compound	space group	case	measured	functional	remark	result
titanium ditelluride	C2/m, #12	-	TiTe2 (P-3m1): volume = 26.76 Å³/atom (diffraction)	DFT (LDA)	-	volume 25.4 Å³ per atom
HfZrTiN3	Imm2, #44	-	-	DFT (r2SCAN)	-	density of states within about 0.4 eV of the Fermi energy 0.369 states/eV per atom
MoPt	-	(100)-oriented film, thickness ≈ 11 Å, indexed as {0001} in the underlying hexagonal cell, Re substituted for the outermost Mo	-	DFT (LDA)	-	density of states within about 0.2 eV of the Fermi energy 0.831 states/eV per atom
NiCu4	-	(001) film, about 11 Å thick ({311} on the underlying cubic axes), with Fe for the outermost Cu	-	BLYP	-	net magnetic moment μ 0.68 Bohr magnetons per atom
Ga2AsP	Cm, #8	-	GaP0.5As0.5 (alloy, F-43m): smallest direct gap = 2.04 eV (polycrystal, 1e+17 carriers per cm³, 300 K, electroreflectance)	HSE06@PBE	-	theoretical smallest direct gap 1.757 eV
BaFe2S4(1 0 0)	I4/m, #87	7.3 Å thick	-	RPBE	doubtful: it includes the strain energy of another functional's geometry	E_surf -0.02 J/m^2
zincblende gallium antimonide(1 1 0)	-	4.3 Å thick	-	PET-MAD-S 1.6 (machine-learned potential)	-	E_surf 0.48 J/m^2
Mg3Zn2CdO6(10-10)	P31m, #157	10.0 Å thick	-	PBE+D3	-	ionization potential 5.91 eV
Cu4BrCl3	P-43m, #215	-	-	DFT (r2SCAN)	-	hole effective mass (harmonic mean over directions) 0.912 m_0; G_Hill 10.06 GPa; Hill-averaged Young's modulus 28.46 GPa; maximum zone-centre phonon frequency ω_max of the modelled cell 237.9 cm^-1; CuCl–CuBr mixing energy (F-43m endmembers as reference) 2.317 meV/atom; ν_VRH 0.414
ZrGeHf4O12	I222, #23	-	-	DFT (PBE)	-	CBM effective mass 0.65 m_0
Pb2SSe	R-3m	-	PbS0.5Se0.5 (alloy, Fm-3m): band gap = 0.33 eV (300 K)	mBJ	-	theoretical largest energy gap near the Fermi level 0.939 eV; theoretical energy of the lowest unoccupied state relative to the highest occupied state 0.939 eV
Sr4HfZrSn2O12	I4/m, #87	-	-	MACE-MPA-0+D3(BJ) (machine-learned potential)	-	volume 13.7 Å³ per atom
FeCoB	Ima2, #46	-	-	DFT (PBE)	-	density of states within about 0.2 eV of the Fermi energy 0.647 states/eV per atom; spin polarization near E_F -24.33 %; largest atomic spin magnetic moment 2.108 Bohr magnetons
B2 cobalt aluminide	-	neutral missing aluminum atom (v_Al), cell size N_atoms = 32	-	DFT (PBE)	doubtful: the average over energy may be far from the value at the Fermi level itself, and can even change the other way	density of states within about 0.4 eV of the Fermi energy 0.434 states/eV per atom
Ge3Si5	Pm, #6	neutral xenon interstitial (Xe_i), supercell of 32 atoms, under germanium-rich conditions	-	DFT (PBEsol)	-	formation enthalpy 6.11 eV
ruthenium(IV) oxide(0 0 1)	P4_2/mnm, #136	10.8 Å thick	-	DFT (PBE)	doubtful: it includes the strain energy of another functional's geometry	E_surf 1.74 J/m^2
CrZrO3	Pnma, #62	nitrogen replacing oxygen (N_O) (2-fold site), 8.33% N substitution	-	BLYP	not the ground state; doubtful: the moment doesn't fit the electron count, so bands are partly filled on this k-mesh	total spin magnetic moment of the cell 14.48 Bohr magnetons; largest atomic spin magnetic moment 3.449 Bohr magnetons
SnSSe	P3m1, #156	neutral missing sulfur atom (v_S) (site 1 of 3), 36-atom cell, chemical potentials of the pure elements	-	SevenNet-0 (machine-learned potential)	doubtful: it includes the strain energy of another functional's geometry	formation enthalpy 1.10 eV
LiBiCl4	C2/m, #12	atomically thin sheet, layer count 2	-	DFT (LDA)	-	cleavage energy 0.21 J/m^2
CuAgI2	P-4m2, #115	-	-	PBE0	doubtful: it includes the strain energy of another functional's geometry	CuI–AgI mixing energy (F-43m endmembers as reference) 8.899 meV/atom
orthorhombic Ag3Sn(1 0 0)	-	11.9 Å thick	-	MACE-MPA-0 (machine-learned potential)	-	E_surf 0.58 J/m^2
tetragonal silver thiogallate(1 1 0)	-	12.0 Å thick	-	DFT (PBEsol)	-	ionization potential 5.98 eV
rocksalt yttrium monosulfide	Fm-3m, #225	-	-	DFT (LDA)	doubtful: it includes the strain energy of another functional's geometry	formation energy per atom -2.26 eV/atom
In2GaAl3As6	C2/m	-	-	DFT (r2SCAN)	-	density of states within about 0.4 eV of the Fermi energy 0.327 states/eV per atom